Computed values

At the DFT-PBEsol level, rhombohedral CuPtBa₂ (space group R3m) shows a density of states within about 0.4 eV of the Fermi level of 0.735 states/eV per atom.
At the TASK level, tetragonal SnMg₂SrGe (space group I4mm) (1 + 1 superlattice) shows a density of states within about 0.4 eV of the Fermi level of 0.224 states/eV per atom.
According to BLYP, tetragonal GaAuCuLaGe (space group P-4m2) (2 + 2 superlattice) has a density of states within about 0.4 eV of the Fermi level of 0.410 states/eV per atom.
According to DFT-r2SCAN, orthorhombic Au₅Ti (space group Cmmm) has a density of states within about 0.4 eV of the Fermi level of 0.603 states/eV per atom, a spin polarisation near the Fermi level of 28.68 % and a largest spin moment on one atom of 0.773 μB.
At the optB86b-vdW level, tetragonal Mo₃Nb (space group P4/mmm) shows a density of states within about 0.4 eV of the Fermi level of 0.554 states/eV per atom.
According to DFT-HSE06, tetragonal Ni₂HfSi₂ (space group I4/mmm) has a density of states within about 0.4 eV of the Fermi level of 0.355 states/eV per atom.
According to OFR2, A15 Cr3Pt (space group Pm-3n) has a density of states within about 0.4 eV of the Fermi level of 1.387 states/eV per atom.
At the DFT (LDA) level, IrSn4 (space group Ccce) shows a density of states within about 0.4 eV of the Fermi level of 0.374 states/eV per atom.
At the DFT-HSE06 level, orthorhombic MoSi (space group Pnma) (remark: doubtful: the average over energy may be far from the value at the Fermi level itself, and can even change the other way) shows a density of states within about 0.4 eV of the Fermi level of 0.264 states/eV per atom.
At the DFT-PBEsol level, tetragonal PdYAsP (space group P4/nmm) shows a density of states within about 0.4 eV of the Fermi level of 0.669 states/eV per atom, a shear modulus (Hill average) of 43.27 GPa, a Young's modulus (Hill average) of 113.8 GPa, an elastic constant C11 of 154.0 GPa, an elastic constant C12 of 78.50 GPa and an elastic constant C13 of 73.79 GPa.
At the vdW-DF3-opt2 level, hexagonal NiY (space group P6₃/mmc) shows a density of states within about 0.4 eV of the Fermi level of 0.674 states/eV per atom.
According to DFT-PBEsol, TaRh2Ni (space group Amm2) (remark: doubtful: the average over energy may be far from the value at the Fermi level itself, and can even change the other way) has a density of states within about 0.4 eV of the Fermi level of 0.700 states/eV per atom.
According to HSEsol, MgLa2N2 (space group I4/mmm) has a density of states within about 0.4 eV of the Fermi level of 0.275 states/eV per atom.
At the r2SCAN+SOC level, orthorhombic Pt₂TiZrSi₄ (space group Amm2) (1 + 1 superlattice) shows a density of states within about 0.4 eV of the Fermi level of 0.287 states/eV per atom.
According to rSCAN, L11 CuPt (space group R-3m) has a density of states within about 0.4 eV of the Fermi level of 0.471 states/eV per atom.
According to PBEsol+D3(BJ), zinc blende BiGa (space group F-43m) has a density of states within about 0.4 eV of the Fermi level of 0.124 states/eV per atom.
According to DFT-PBEsol, hexagonal AgAl (space group P-6m2) (1 + 1 superlattice) has a density of states within about 0.4 eV of the Fermi level of 0.255 states/eV per atom, a shear modulus (Hill average) of 36.42 GPa, a Young's modulus (Hill average) of 98.08 GPa, a Poisson's ratio (Hill average) of 0.347, a longitudinal speed of sound in a polycrystal of 4.738 km/s and a transverse speed of sound in a polycrystal of 2.296 km/s.
According to DFT-r2SCAN, tetragonal Zr₂Hf₂C (space group P4/mmm) (3 + 3 superlattice) has a density of states within about 0.4 eV of the Fermi level of 1.079 states/eV per atom.
At the DFT-PBEsol level, rhombohedral ZnSbP (space group R3m) shows a density of states within about 0.4 eV of the Fermi level of 0.307 states/eV per atom.
According to DFT-r2SCAN, tetragonal Ag₂BaAs₂ (space group I4/mmm) has a density of states within about 0.4 eV of the Fermi level of 0.327 states/eV per atom.
At the DFT-PBEsol level, Pt4CoNi (space group P4/nmm) shows a density of states within about 0.4 eV of the Fermi level of 1.218 states/eV per atom, a spin polarisation near the Fermi level of -35.35 % and a largest spin moment on one atom of 2.010 μB.
At the DFT (LDA) level, tetragonal Ni₃Nb₂ (space group P4/nmm) shows a density of states within about 0.4 eV of the Fermi level of 0.687 states/eV per atom.
At the DFT (LDA) level, Ti2AlInN (space group P2/m) (1 + 1 superlattice) shows a density of states within about 0.4 eV of the Fermi level of 0.534 states/eV per atom.
According to LDA (VWN), isoferroplatinum (Pt₃Fe) (remark: not the ground state) has a density of states within about 0.4 eV of the Fermi level of 1.146 states/eV per atom, a spin polarisation near the Fermi level of -38.97 % and a largest spin moment on one atom of 3.151 μB. In the lab, Pt3Fe (Pm-3m) shows an ordered moment of 3.3 μB (for Fe, neutron diffraction).
According to DFT-PBEsol, orthorhombic ordered In₂Se₀.₅S₀.₅ (space group Amm2) has a density of states within about 0.4 eV of the Fermi level of 0.293 states/eV per atom.
According to DFT (LDA), cubic Cu₃Cr (space group Pm-3m) (remark: not the ground state) has a density of states within about 0.4 eV of the Fermi level of 0.652 states/eV per atom, a spin polarisation near the Fermi level of 1.52 % and a largest spin moment on one atom of 3.039 μB.
At the r2SCAN+rVV10 level, rhombohedral WV₃Zr₂ (space group R-3m) shows a density of states within about 0.4 eV of the Fermi level of 1.355 states/eV per atom.
At the DFT-PBEsol level, orthorhombic Ir₅WTi₃Ta₃ (space group Cmmm) (2 + 2 superlattice) shows a density of states within about 0.4 eV of the Fermi level of 0.731 states/eV per atom.
According to HLE17, A15 SnV₃ has a density of states within about 0.4 eV of the Fermi level of 1.457 states/eV per atom.
At the DFT (LDA) level, hexagonal InNi₂CoSb (space group P-6m2) shows a density of states within about 0.4 eV of the Fermi level of 0.841 states/eV per atom.
At the DFT-PBEsol level, Ta3Rh (space group Pm-3n) shows a density of states within about 0.4 eV of the Fermi level of 0.670 states/eV per atom.
At the GAM level, tetragonal ordered NbAl₀.₅Ga₀.₅ (space group I-4m2) (1 + 1 superlattice) shows a density of states within about 0.4 eV of the Fermi level of 0.359 states/eV per atom.